{"compound": "NdGeSi", "space_group": "Imma", "method": "DFT-PBE", "V/N [A^3/atom]": 21.8}
{"compound": "YSc2InN4 (yttrium scandium indium nitride)", "space_group": "P2/m, monoclinic", "method": "DFT-PBEsol", "V/N [A^3/atom]": 12.4}
{"compound": "CdZnO2 (cadmium zinc oxide)", "space_group": "Cm, monoclinic", "system": "at 12 GPa", "method": "DFT-PBEsol", "V/N [A^3/atom]": 12.6}
{"compound": "Sn5Ge3Si2", "space_group": "Cm, monoclinic", "system": "+1% biaxial strain in the (001) plane", "method": "PET-OMat-S (machine-learned potential)", "V/N [A^3/atom]": 29.5}
{"compound": "Ga2Cd3SnO8", "space_group": "Cm", "method": "DFT-PBEsol", "V/N [A^3/atom]": 12.7}
{"compound": "Mo2SSe3", "space_group": "P-3m1, trigonal", "system": "+0.8% biaxial strain in the (0001) plane", "method": "PBE+D3(BJ)", "V/N [A^3/atom]": 19.3}
{"compound": "TaMoGeSi3", "space_group": "Amm2, orthorhombic", "system": "+0.75% biaxial strain in the (001) plane", "method": "DFT-PBEsol", "V/N [A^3/atom]": 14.4}
{"compound": "simple cubic As", "method": "SCAN", "V/N [A^3/atom]": 19.6, "lab value": "As (R-3m): volume = 21.53 Å³/atom (diffraction)"}
{"compound": "Ti3VSi4 (titanium vanadium silicide)", "space_group": "Pmmm, orthorhombic", "method": "DFT-r2SCAN", "V/N [A^3/atom]": 14.0}
{"compound": "Ti3NbN4 (titanium niobium nitride)", "space_group": "I4/mmm, tetragonal", "system": "-0.5% biaxial strain in the (110) plane", "method": "DFT-PBE", "V/N [A^3/atom]": 9.8}
{"compound": "In2AlGaO6 (indium aluminum gallium oxide)", "space_group": "R3, rhombohedral", "system": "+1% biaxial strain in the (0001) plane", "method": "DFT-PBEsol", "V/N [A^3/atom]": 10.8}
{"compound": "Lu3NTe3", "space_group": "P-62m, hexagonal", "method": "PET-OMat-S (machine-learned potential)", "V/N [A^3/atom]": 27.0}
{"compound": "GaB5N3P3", "space_group": "P3m1, trigonal", "system": "at 4.5 GPa", "method": "r2SCAN+D3(BJ)", "V/N [A^3/atom]": 9.4}
{"compound": "Al3GaN4", "space_group": "Pm-3m", "system": "+1.5% biaxial strain in the (001) plane", "method": "MACE-MPA-0+D3(BJ) (machine-learned potential)", "V/N [A^3/atom]": 8.7}
{"compound": "SiTeO4", "space_group": "Cmmm, orthorhombic", "method": "PET-OMAD-S+D3(BJ) (machine-learned potential)", "V/N [A^3/atom]": 11.0}
{"compound": "In2O", "space_group": "Pn-3m", "method": "rVV10", "V/N [A^3/atom]": 22.9}